DFT results

At the DFT-PBEsol level, Cs₄ZnCl₆ [Im3̄m, no. 229] (4.5 GPa) shows a V/N of 32.0 Å^3/atom. According to DFT-PBE, InAlPAs [P3m1, no. 156] has a V/N of 24.9 Å^3/atom. At the GFN1-xTB (tight binding) level, MnP-type NiSi (+1% [010] uniaxial strain) (remark: doubtful: it relaxed to a cell whose proportions differ from the given one's by over 8%) shows a V/N of 14.0 Å^3/atom. When unstrained NiSi (Pnma) is measured, the volume is 12.09 Å³/atom (diffraction). At the DFT-PBE level, kieserite-type MgH₂SeO₅ [C2/c, no. 15] shows a V/N of 11.3 Å^3/atom. At the MACE-MPA-0 (machine-learned potential) level, La₂TaPO₈ [Cm, no. 8] shows a V/N of 12.6 Å^3/atom. According to DFT-PBE, W2MoGe3Si3 [Cm] (+1.5% uniaxial strain along [001]) has a V/N of 14.7 Å^3/atom. According to PET-OMat-S (machine-learned potential), NdTe [Fm3̄m, no. 225] has a V/N of 32.2 Å^3/atom. Experiment gives it a volume of 30.99 Å³/atom (diffraction). According to DFT-PBE, Hf4PtSi3 [Pm] (+4.5% biaxial strain in the (001) plane) has a V/N of 18.7 Å^3/atom. According to PET-MAD-S 1.6 (machine-learned potential), In₃GaO₆ [R3, no. 146] (-2.4% [0001] uniaxial strain) has a V/N of 11.7 Å^3/atom. According to DFT-PBEsol, Sc3GaN4 [R-3m] (-3.6% biaxial strain in the (0001) plane) has a V/N of 10.2 Å^3/atom. At the PET-MAD-S 1.6+D3(BJ) (machine-learned potential) level, Li5NCl2 [R-3m] (at 3 GPa) shows a V/N of 12.3 Å^3/atom. According to revPBE, In₂GaNAs₂ [Imm2, no. 44] has a V/N of 23.4 Å^3/atom. At the SevenNet-0 (machine-learned potential) level, In₂Ga₃Al₃N₈ [Cm, no. 8] (+1% [001] uniaxial strain) shows a V/N of 12.4 Å^3/atom. According to PBEsol+D3(BJ), Mg2HgSeTe2 [I-4m2] has a V/N of 30.0 Å^3/atom. At the Vashishta (force field) level, SiO₂ [P3₁21, no. 152] (5 GPa) shows a V/N of 11.3 Å^3/atom. In experiments on SiO2 (P3221) at ambient pressure, the volume is 12.57 Å³/atom (diffraction). At the DFT (LDA) level, PbSnCl₆ [Pmma, no. 51] shows a V/N of 26.1 Å^3/atom.